DFT results

compound, space group, case, lab value, method, remark, result
TiHfGe2, No. 187, -, -, DFT-LDA, -, formation energy per atom -0.47 eV/atom
WSeTe, P-6m2, -, -, DFT-LDA, -, calculated minimum direct band gap 0.793 eV
HgZnSTe, No. 156, at 3 GPa, -, Stillinger-Weber (force field), without LO-TO splitting, highest-frequency Γ mode without LO–TO splitting 430 cm-1
silver chromium disulfide (AgCrS2), No. 160, -, "volume 17.93 Å³/atom (4 K, diffraction)", GGA-PBE, -, V/N 18.4 Å3/atom
Zr2GeSiO8, No. 82, uniaxial [110] strain of +2.4%, -, GGA-PBE, -, lattice parameter c 10.58 Å; crystal density 5.416 g/cm^3; nearest-neighbor distance averaged over all atoms 1.804 Å; shortest O–X distance (X in the first shell) 1.673 Å; longest O–X distance (X = first-shell neighbor) 1.796 Å; average strain perpendicular to the loading direction -0.784 %
Mg2SnSiN4, No. 82, at 4 GPa, -, GGA-PBEsol, -, a-axis lattice constant 4.675 Å; lattice parameter c 8.713 Å; crystal density 4.384 g/cm^3; nearest-neighbor distance averaged over all atoms 1.871 Å; shortest Sn–X distance (X in the first shell) 2.050 Å; longest Sn–X distance (X = first-shell neighbor) 2.050 Å
Na2SrGeS4, No. 121, -, "Na2SrGeS4 (R3c): volume 23.15 Å³/atom (296 K, diffraction)", r²SCAN, -, V/N 24.0 Å3/atom
Sr2ScTaO6, Amm2, +3.6% shear strain between [001] and [100], -, GGA-PBEsol, doubtful: the cell may not be fully relaxed, nearest-neighbor distance averaged over all atoms 2.124 Å; shortest Ta–X distance (X in the first shell) 1.942 Å; longest Ta–X distance (X = first-shell neighbor) 2.032 Å
hexagonal diamond elemental silicon, -, -, "optical gap 1.2 eV (4H, single crystal)", GW (G0W0 from LDA), -, calculated VBM–CBM gap 0.99 eV
Cs2SnPbCl3Br3, No. 6, at 4.5 GPa, -, LAK, -, calculated minimum direct band gap 1.737 eV
Ge2SeTe, No. 123, at 1 GPa, -, GGA-PBEsol, -, V/N 23.2 Å3/atom
BaPbHf2O6, No. 123, -, -, SCAN, -, average electron effective mass 0.84 m_e